1. Nb₃VO₈ in Cmmm, #65: PET-OMat-S (machine-learned potential) (remark: without LO-TO splitting) highest zone-center phonon frequency 703 cm⁻¹
2. CoTi₃O₇ in R3̄, #148: PBE+U formation energy -3.05 eV per atom
3. In3GaTe2Se2 in P3m1, -3.6% biaxial strain in the (0001) plane: LDA (remark: doubtful: the gap is so narrow that the bands may be crossed or inverted) calculated smallest direct gap 0.017 eV
4. CaCdCl₄, sheet, uniaxial ΔL/L0 = +3% along the in-plane direction orthogonal to a shortest lattice vector: PET-OMat-S (machine-learned potential) (remark: without LO-TO splitting) highest zone-center phonon frequency 260 cm⁻¹
5. Fe₂Co₄InPb in R3̄m, #166: r2SCAN (remark: doubtful) density of states within about 0.2 eV of the Fermi level 0.368 states/eV per atom, spin polarisation near the Fermi level -9.98 %
6. zinc-blende BP: PBE shear modulus (Hill average) 162.4 GPa, Young's modulus (Hill average) 364.5 GPa, elastic constant C11 338.6 GPa, elastic constant C12 71.95 GPa, elastic constant C44 185.3 GPa [experiment: shear modulus = 136 GPa, Young's modulus = 324 GPa, C11 = 315 GPa (cubic, single crystal, 298 K), C12 = 100 GPa (zincblende, 298 K, Brillouin scattering), C44 = 160 GPa (293 K)]
7. NiZnSn2 in P-3m1, -3% biaxial strain in the (0001) plane: PBEsol density of states at the Fermi level 0.383 states/eV per atom, mean Fermi velocity 8.939 10⁵ m/s, mean in-plane stress, positive in tension -5.666 GPa
8. Sr2ZrRuO6 in I4/m: vdW-DF density of states within about 0.2 eV of the Fermi level 0.296 states/eV per atom, spin polarisation near the Fermi level -98.80 %, largest spin moment on one atom 1.352 μB
9. Sr₂SnO₄ in I4/mmm, #139, with the lattice vectors of Sr₂TiO₄: PBE calculated smallest direct gap 4.165 eV [experiment: unstrained Sr2SnO4 (Cmce): optical gap = 4.6 eV (roughly, at an unstated temperature, by optical absorption)]
10. BaZnPF in P4/nmm, #129: PET-MAD-S 1.6+D3(BJ) (machine-learned potential) shear modulus (Hill average) 35.25 GPa, Young's modulus (Hill average) 88.28 GPa, elastic constant C11 117.3 GPa, elastic constant C12 26.92 GPa, elastic constant C13 41.09 GPa, elastic constant C33 84.04 GPa
11. β-Zr₂N₂S, +3% uniaxial deformation along [11̄00], cell otherwise fixed: LDA hole mass (harmonic mean over directions) 0.461 m_e, energy relative to the unstrained cell 11.11 meV/atom, uniaxial stress, positive in tension 8.268 GPa
12. Ge2BC2 in I4/mmm: PBEsol mean distance to the nearest neighbour 1.662 Å, lattice constant a 3.485 Å, lattice constant c 9.751 Å, mean distance from the Ge site to its 5 nearest neighbours 2.374 Å
13. Ag₆AlSn in Pmm2, #25: LDA density of states within about 0.2 eV of the Fermi level 0.267 states/eV per atom
14. Al₇As₃PSb₃ in P1, #1: HSE06+D3(BJ) calculated smallest direct gap 2.316 eV
15. TaWS₂Se₂, sheet: PBE density of states within about 0.2 eV of the Fermi level 0.477 states/eV per atom
16. In5GaAs2P4 in P1, -3% uniaxial strain along [010]: PBEsol longest distance from P to its first shell of neighbours 2.561 Å, mean transverse strain 0.837 %
17. Ti₂Se₃Te in P3m1, #156: rev-vdW-DF2 calculated band gap 0.00 eV
18. Pt₃NiAl₄ in R3, #146, (0001)-plane biaxial strain: +1%: PET-OMAD-S (machine-learned potential) lowest optical phonon at the zone centre (negative if imaginary) 88.67 cm⁻¹
19. Mg₂Mn₃O₅ in C2/m, #12: r2SCAN largest spin moment on one atom 4.500 μB
20. SrCaAl₄Si₄ in P2/m, #10: PBEsol (remark: doubtful: it includes the strain energy of another functional's geometry) formation energy -0.30 eV per atom
21. SrHfO3 in Pm-3m, on the lattice of SrMoO3: PET-OMat-S (machine-learned potential) shear modulus (Hill average) 109.3 GPa, Young's modulus (Hill average) 277.9 GPa, elastic constant C11 418.5 GPa, elastic constant C12 94.61 GPa, elastic constant C44 83.56 GPa, Poisson's ratio (Hill average) 0.271 [experiment: unstrained SrHfO3 (orthorhombic perovskite, Pnma): shear modulus = 87.9 GPa (ceramic, 298 K, 91% dense, ultrasonic pulse-echo), Young's modulus = 220 GPa (ceramic, 298 K, 91% dense, ultrasonic pulse-echo)]
22. TiRu3O8 in C2/m: PBE density of states within about 0.4 eV of the Fermi level 0.722 states/eV per atom
23. In5AlN6 in P3m1, -0.75% biaxial strain in the (0001) plane: GFN1-xTB (tight binding) energy relative to the unstrained cell 0.783 meV/atom, mean in-plane stress, positive in tension -1.031 GPa
24. PdCuAl₄ in P4/mmm, #123: LDA (VWN) calculated band gap 0.00 eV